Calculated properties

KCuCoO3 (space group C2/c) (element: Co) was studied in PBEsol+U+V (U and V by linear response), where its E_g (PBEsol+U+V) equals 1.35 eV.
γ-manganese(IV) oxide (space group C2/m, No. 12) (element: Mn) was studied in PBEsol+U+V (U and V by linear response), where its E_g (PBEsol+U+V) equals 1.39 eV. Experiment gives MnO2 (phase not stated) a band gap of 0.25 eV.
CrO(SO4) (space group P-1, No. 2) (element: Cr) was studied in PBEsol+U+V (U and V by linear response), where its E_g (PBEsol+U+V) equals 0.71 eV.
Within PBEsol+U+V (U and V by linear response), Rb2NaCoF6 (space group Fm-3m, No. 225) is found to have an E_g (PBEsol+U+V) of 3.27 eV.
Within PBEsol+U+V (U and V by linear response), KCuVF7 (space group C2/c, No. 15) (element: Cu) is found to have an E_g (PBEsol+U+V) of 3.80 eV.
Within PBEsol+U+V (U and V by linear response), cobalt(II) metaphosphate (space group C2, No. 5) is found to have an E_g (PBEsol+U+V) of 5.10 eV.
CaMgFeF6 (space group P312, No. 149) was studied in PBEsol+U+V (U and V by linear response), where its E_g (PBEsol+U+V) equals 4.42 eV.
Within PBEsol+U+V (U and V by linear response), infinite-layer BaFeO2 (element: Fe) is found to have an E_g (PBEsol+U+V) of 0.42 eV.
Within PBEsol+U+V (U and V by linear response), Ni2O(SO4) (space group I41/amd, No. 141) (element: Ni) is found to have an E_g (PBEsol+U+V) of 3.71 eV.
V2(PO4)N (space group Fdd2, No. 43) (element: V) was studied in PBEsol+U+V (U and V by linear response), where its E_g (PBEsol+U+V) equals 2.92 eV.
LiMnSbO4 (space group P4/nmm, No. 129) (element: Mn) was studied in PBEsol+U+V (U and V by linear response), where its E_g (PBEsol+U+V) equals 1.03 eV.
vanadium(II) oxide (space group C2/m, No. 12) (element: V) was studied in PBEsol+U+V (U and V by linear response), where its E_g (PBEsol+U+V) equals 3.33 eV.
Within PBEsol+U+V (U and V by linear response), α-silver difluoride (element: Ag) is found to have an E_g (PBEsol+U+V) of 2.55 eV. When AgF2 (Pbca) is measured, the band gap is 2.2 eV (alpha-AgF2, ceramic, spectroscopic ellipsometry).
Within PBEsol+U+V (U and V by linear response), TiVF6 (space group P312, No. 149) (element: V) is found to have an E_g (PBEsol+U+V) of 3.24 eV.
Sr2CoRuO6 (space group I4/m, No. 87) (element: Co) was studied in PBEsol+U+V (U and V by linear response), where its E_g (PBEsol+U+V) equals 1.72 eV.
Li5CoCl8 (space group Immm, No. 71) (element: Co) was studied in PBEsol+U+V (U and V by linear response), where its E_g (PBEsol+U+V) equals 1.03 eV.
Within PBEsol+U+V (U and V by linear response), potassium iron disulfide (space group P21/c, No. 14) (element: Fe) is found to have an E_g (PBEsol+U+V) of 1.91 eV. In the lab, KFeS2 (C2/c) shows a band gap of 0.35 eV.
LiCo2Mn3O8 (space group C2/m) (element: Mn) was studied in PBEsol+U+V (U and V by linear response), where its E_g (PBEsol+U+V) equals 1.10 eV.
Within PBEsol+U+V (U and V by linear response), potassium iron trifluoride (space group Cmmm, No. 65) is found to have an E_g (PBEsol+U+V) of 4.27 eV.
NiGaF6 (space group R-3) (element: Ni) was studied in PBEsol+U+V (U and V by linear response), where its E_g (PBEsol+U+V) equals 2.60 eV.
LuCrO3 (space group Pnma) (element: Cr) was studied in PBEsol+U+V (U and V by linear response), where its E_g (PBEsol+U+V) equals 4.13 eV.
Within PBEsol+U+V (U and V by linear response), Fe4O5 (space group Cmcm, No. 63) (element: Fe) is found to have an E_g (PBEsol+U+V) of 2.42 eV.
MnV2O7 (space group C2, No. 5) (element: Mn) was studied in PBEsol+U+V (U and V by linear response), where its E_g (PBEsol+U+V) equals 2.08 eV.
wurtzite manganese monoxide (space group P63mc, No. 186) (element: Mn) was studied in PBEsol+U+V (U and V by linear response), where its E_g (PBEsol+U+V) equals 1.30 eV. As measured, MnO (Fm-3m) has a band gap of 3.6 eV (298 K).